Calculated properties

Experimentally, HfSi2 (Cmcm) has a work function of 4.51 eV (298 K).
Q: What does r²SCAN give for the (010) surface plane of ZrSi2-type HfSi2?
A: The work function Φ is 4.25 eV.

Task: estimate the r2SCAN+rVV10 result for the (0001) surface plane of Ag6MnCl12 (space group R-3).
Answer: γ_surf 0.20 J/m2

Q: What does r2SCAN+rVV10 give for AlGe2Bi (space group Cc)?
A: The lowest Grüneisen coefficient of Brillouin-zone-centre vibrations with frequencies exceeding 50 cm⁻¹ is -2.00, the mode Grüneisen parameter of the highest-frequency zone-center phonon is 1.40, the pressure derivative of the highest Raman-active phonon frequency is 9.20 cm⁻¹ per GPa, the pressure coefficient dν/dP of the highest optical mode at Γ is 9.20 cm⁻¹ per GPa, the highest zone-centre vibrational wavenumber excluding the longitudinal-optical (LO) shift is 368 1/cm and the hydrostatic bulk modulus is 56 GPa.

Q: What does r²SCAN give for the (111) surface plane of Ba4UN4 (space group C2)?
A: The γ_surf is 0.30 J/m2.

Q: What does r²SCAN give for Y2Zn17 (space group R-3m)?
A: The ρ_calc is 7.28 g/cc, the energy relative to competing phases is -11 meV per atom, the cohesive energy (E_coh) is 2.03 eV per atom and the total DOS at the Fermi energy is 0.21 per eV per atom.

Q: What does r²SCAN give for the (10-14) surface plane of Li2SrMg2 (space group R-3m)?
A: The γ_surf is 0.53 J/m2.

Task: estimate the r²SCAN result for the (111) surface plane of AgHgAsO4 (space group Fdd2) (remark: may be polar).
Answer: γ_surf 0.49 J/m2

Q: What does r2SCAN+rVV10 give for Na13Cd3 (space group Amm2)?
A: The median-to-maximum ratio of the plasma frequencies along the three principal axes is 0.93, the integrated solar absorptance A_sol of an optically flat surface is 14 %, the daylight transmittance at a film thickness of 10 nm is 62 %, the Q_LSP (−ε′/ε″) at 633 nm is 3.62, the reflectivity at 633 nm is 87 % and the difference in %R between polarizations (λ = 633 nm) is 3 points.

Q: What does r²SCAN give for NbGaSi (space group Cmcm)?
A: The ρ_calc is 6.85 g/cc, the energy relative to competing phases is -5 meV per atom, the cohesive energy (E_coh) is 5.12 eV per atom and the total DOS at the Fermi energy is 0.22 per eV per atom.

Q: What does r²SCAN give for RhAuSn2 (space group P-3m1)?
A: The Fermi velocity (RMS average) is 9.80 10⁵ m/s, the plasma frequency along the a axis is 7.69 eV, the Drude plasma frequency for E ∥ b is 7.69 eV and the ω_p (E ∥ c) is 5.01 eV.

Q: What does r2SCAN+U+rVV10 give for TiCl2F (space group Immm) (remark: without scattering by spins)?
A: The lattice thermal conductivity along the a axis at 300 K from the Boltzmann transport equation with r2SCAN+U is 10.78 W/(m·K), the lattice thermal conductivity along the b axis at 300 K (BTE, r2SCAN+U) is 12.07 W/(m·K), the lattice thermal conductivity along the c axis at 300 K (BTE, r2SCAN+U) is 1.07 W/(m·K), the directionally averaged isotopically pure lattice thermal conductivity κ_lat at 300 K from the Boltzmann transport equation with r²SCAN+U is 8.11 W/(m·K) and the lattice thermal conductivity along the most conductive direction at 300 K (BTE, r2SCAN+U) is 12.07 W/(m·K).

Task: estimate the strained cells' stresses (r2SCAN+U) result for Sr4SnN4 (space group P-1).
Answer: longitudinal modulus used as AMSET input 120 GPa

Task: estimate the r²SCAN result for the (211) surface plane of W5Si3 (space group I4/mcm).
Answer: work function Φ 4.59 eV

Q: What does r2SCAN+rVV10 give for LiAlGeTe4 (space group I-4)?
A: The modulus of rigidity is 15 GPa and the Young's modulus E is 37 GPa.

Q: What does fully quasi-harmonic phonons in HSE06 (with r2SCAN's k-mesh correction) give for Sc2InN (space group P63/mmc)?
A: The α_V/3 (300 K, full QHA, HSE06) is 9.7 10⁻⁶/K.

Task: estimate the DD-r2SCANH with spin-orbit coupling result for ilmenite-type ZnSnO3.
Answer: DD-r2SCANH minimum direct gap minus fundamental gap 0.07 eV

Experiment gives Pd3P2S8 (P-3m1) a volume of 22.54 Å³/atom (diffraction).
Q: What does r2SCAN+rVV10 give for Pd3P2S8 (space group P-3m1)?
A: The volume per atom is 22.8 Å^3/atom.

Task: estimate the isotropic Eliashberg theory in r2SCAN result for Ca2LaRh (space group Cmcm).
Answer: superconducting critical temperature T_c (isotropic Migdal–Eliashberg, r2SCAN, with any spin–orbit coupling correction) 0.0 K

Task: estimate the r²SCAN result for the (110) surface plane of Sr5Ti5O13 (space group P-1).
Answer: γ_surf 1.10 J/m2

Q: What does r²SCAN give for MoRu3 (space group P63/mmc)?
A: The ρ_calc is 11.86 g/cc, the energy relative to competing phases is -20 meV per atom, the cohesive energy (E_coh) is 6.18 eV per atom and the total DOS at the Fermi energy is 0.98 per eV per atom.

Task: estimate the PBEsol result for Cr5S8 (space group C2/m) (compare: elements).
Answer: PBEsol band gap 0.00 eV

Q: What does PBEsol, from the optical spectrum give for HfTa3C4 (space group Cmmm) (wavelength: 633, thickness: 10)?
A: The ω_p,intra is 6.51 eV.

As measured, Bi2Se3 (R-3m) has a density of 7.51 g/cm³ (tetradymite).
Q: What does r2SCAN+D4 give for rhombohedral Bi2Se3?
A: The ρ_calc is 7.41 g/cc and the energy relative to competing phases is -73 meV per atom.

Task: estimate the TASK result for Ba2YInTe5 (space group Cmc21).
Answer: calculated E_g^dir − E_g (TASK) 0.00 eV